Calculated properties

Ba2Hf3O8 in C2/m, #12 | DFT (r2SCAN) | volumetric mass density 7.31 g/cm³ | energy above the convex hull of competing phases 104 meV per atom | atomisation energy per atom 7.11 eV/atom
Cs2(N3)I in P4/mbm, #127 | r²SCAN+rVV10 | volume 29 Å3/atom
K4FeSb3S8 in P-1, #2 | r²SCAN+rVV10 | largest atomic magnetic moment 3.48 μ_B | spontaneous magnetization 0.00 T | energy of the lowest non-ferromagnetic order relative to the ferromagnetic state -213 meV per magnetic atom
Pt2AsP3 in Pm, #6 | r²SCAN+rVV10 | volumetric mass density 9.32 g/cm³ | atomisation energy per atom 5.01 eV/atom | total DOS at the Fermi energy 0.018 per eV per atom
PdAuIn2 in Fm-3m, #225 | DFT (r2SCAN) | net magnetization 0.0 μB/atom
Sc2Zr5GeSe14 in P-1, #2 | DFT (r2SCAN) | Debye-averaged speed of sound 2.25 km/s | longitudinal sound velocity along the fastest direction 4.62 km/s | minimum sound velocity over all directions 1.58 km/s | acoustic impedance Z (polycrystal) 17.6 MRayl | κ_min (Cahill, 300 K) 0.47 W/m·K
ZrGe (zirconium monogermanide) in Fm-3m, #225 | DFT (PBEsol) | volumetric mass density 6.87 g/cm³ | energy above the convex hull of competing phases 94 meV per atom | total DOS at the Fermi energy 0.23 per eV per atom
RbHoCdSe3 in Cmcm, #63 | r²SCAN+rVV10 | crystal elongation from the Wulff construction 1.04 | ECS flatness 1.5 | percentage of total facet area from the dominant form in the equilibrium morphology 29 % | surface energy weighted by Wulff facet area fractions 0.49 J m-2 | formation energy at a particle size of 5 nm -1.460 eV/atom | sphericity Ψ of the equilibrium particle shape 0.90
V16Mo16O87Se in Cm, #8 | hybrid DFT (HSE06) | calculated E_gap with SO coupling 1.30 eV
Ge (germanium) in R-3m, #166 | r²SCAN+rVV10 | calculated energy band gap 0.0 eV
LiCa2Ni2 in R-3m, #166 | DFT (r2SCAN) | volumetric mass density 2.70 g/cm³ | atomisation energy per atom 3.06 eV/atom | total DOS at the Fermi energy 0.608 per eV per atom
Y2Cu2O2(OH)SeS in P-3m1 | r²SCAN+D4 | net magnetization 0.0 μB/atom
GeW9O30 in P-1, #2 | r²SCAN+U | shear modulus G 45 GPa | Young's modulus E 99 GPa
YbIrIn in Pnma, #62 | DFT (r2SCAN) | enthalpy of formation -0.7 eV/atom
ScGaB in P-6m2, #187 | DFT (r2SCAN) | enthalpy of formation -0.6 eV/atom
As4O6 in I-43m | r²SCAN+rVV10 | volume 19 Å3/atom; vs measured: As4O6 (P21/c): volume 16.56 Å³/atom (diffraction)